Calculated properties

When ordered PbS<sub>0.5</sub>Se<sub>0.5</sub> in P4/mmm is calculated with LDA, the mean atomic volume is 26 A^3/atom.
We ran rVV10 on carbon dioxide in P4<sub>2</sub>/mnm and found that its electron effective mass is 0.71 m0.
Experimentally, AlCu2Ti (Fm-3m) has a volume of 13.66 Å³/atom (diffraction). When AlCu<sub>2</sub>Ti in Fm-3m is calculated with MS2, the mean atomic volume is 13 A^3/atom.
We ran r2SCAN on AlVZnO<sub>4</sub> in Imma (FM state) and found that its formation energy per atom is -2.7 eV/atom.
Experiment gives CuYO2 (phase not stated) an optical gap of 3.5 eV. We ran evGW0@r²SCAN on 2H-CuYO<sub>2</sub> in P6<sub>3</sub>/mmc and found that its calculated electronic band gap is 3.9 eV.
When NbMg<sub>2</sub>N<sub>3</sub> in Cmce is calculated with PBEsol (remark: doubtful), the electron effective mass is 0.78 m0.
We ran optB86b-vdW on PbZnSe2 in I-42d and found that its calculated minimum direct band gap is 1.214 eV.
We ran HSE06 on InSn<sub>4</sub>AuSb<sub>4</sub> in P2 (at 6 gigapascals) and found that its density of states within about 0.2 eV of the Fermi energy is 0.408 states/eV per atom.
When uranium diantimonide in P4/nmm is calculated with r2SCAN (remark: not the ground state), the magnetic moment per atom is 0.7 μB/atom.
When CsAuTeSe2 in C2/c is calculated with PET-OMat-S+D3(BJ) (machine-learned potential), the Voigt–Reuss–Hill shear modulus is 10.02 GPa, the E<sub>VRH</sub> is 25.30 GPa, the ν (Hill average) is 0.262, the v<sub>L</sub> (polycrystal) is 2.223 km s⁻¹, the shear sound speed (polycrystalline) is 1.262 km s⁻¹ and the elastic Debye temperature θ<sub>D</sub> is 130.9 K.
We ran PBEsol on TlLi<sub>2</sub>AsI<sub>6</sub> in R-3 and found that its mean atomic volume is 36 A^3/atom.
When Ru<sub>5</sub>AgCo<sub>4</sub> in P4/mmm (-2% axial strain in the [100] direction) is calculated with HSE06 (remark: doubtful), the magnetic moment per atom is 1.7 μB/atom.